Computed values

r2SCAN+D3(BJ) gives CdHgSe$_4$Zn$_2$ (#82) a computed smallest direct gap of 0.913 eV.
r2SCAN+D3(BJ) predicts that Hf$_2$S$_4$Se$_2$Zr (#8) has a computed smallest direct gap of 1.778 eV.
PBEsol predicts that Al$_4$As$_4$InN (#44) has a computed smallest direct gap of 0.636 eV.
DD-RSH-CAM predicts that S$_2$SeTeZn$_4$ (#8) (+2.4% uniaxial strain along [100]) has a computed smallest direct gap of 1.985 eV.
SOGGA11-X predicts that BaHfTe3 (R-3c) has a computed smallest direct gap of 1.816 eV.
mBEEF gives Li$_2$NaP$_2$Sc (#164) a computed smallest direct gap of 1.573 eV.
DD-r2SCANH predicts that BaO$_8$P$_2$Si (#12) (at 6 GPa) has a computed smallest direct gap of 9.887 eV.
HSE12 predicts that Ca$_2$HfSe$_4$ (#139) has a computed smallest direct gap of 1.255 eV.
HSE06 gives BAl3N3P (Amm2) a computed smallest direct gap of 1.652 eV.
HSE12s gives Bi$_3$O$_4$Se$_2$Y (#38) (+1% biaxial strain in the (001) plane) a computed smallest direct gap of 2.557 eV.
HSE06 predicts that SrScAlTeSe3 (#39) has a computed smallest direct gap of 2.996 eV.
LDA gives Ga$_6$SSe$_5$ (#156) (+2.4% uniaxial strain along [1-100]) a computed smallest direct gap of 0.543 eV.
HISS predicts that AlCu$_3$Ga$_2$O$_6$ (#12) has a computed smallest direct gap of 3.838 eV.
HSE06 gives ordered Ga$_{0.5}$Al$_{0.5}$O (#166) (-1.2% uniaxial strain along [1-100]) (remark: doubtful) a computed smallest direct gap of 1.124 eV.
HSE06 gives Cs2AgBiBr6 (Fm-3m) (+1% biaxial strain in the (001) plane) a computed smallest direct gap of 3.254 eV, an energy relative to the unstrained cell of 0.668 meV/atom and a mean in-plane stress, positive in tension of 0.300 GPa. As measured, Cs2AgBiBr6 (Fm-3m) has a smallest direct gap of 2.5 eV (film, optical absorption).
HSE06+D3(BJ) gives trigonal Se (#152) (-1% biaxial strain in the (10-10) plane) a computed smallest direct gap of 1.938 eV. In experiments on unstrained Se (P3221), the smallest direct gap is 1.95 eV (at an unstated temperature).
HSE06 gives Ge$_3$S$_2$Se$_3$Sn$_2$ (#160) (-1.5% uniaxial strain along [0001]) a computed smallest direct gap of 0.486 eV.
HSE06 gives AgBr$_2$Cs (#129) a computed smallest direct gap of 3.559 eV.
HSE06 predicts that Ag$_2$CsKO$_4$ (#5) (-3% biaxial strain in the (001) plane, other dimensions held) has a computed smallest direct gap of 3.107 eV.
DD-RSH-CAM gives beta-cristobalite-type GeO2 (I-42d) (+2.4% uniaxial strain along [001]) a computed smallest direct gap of 8.797 eV. In experiments on unstrained GeO2 (rutile, P42/mnm), the band gap is 4.68 eV.
GW (G0W0 from r2SCAN) gives Cd3Mg2S4Te (R3m) a computed smallest direct gap of 1.876 eV.
r2SCANh predicts that F$_6$LaPbRb (#143) has a computed smallest direct gap of 6.503 eV.
r²SCAN predicts that two-layer pseudowollastonite (CaO$_3$Si) (+2% biaxial strain in the (001) plane) has a computed smallest direct gap of 5.444 eV.
HISS gives ordered HgS$_{0.2}$Se$_{0.8}$ (#82) a computed smallest direct gap of 0.223 eV.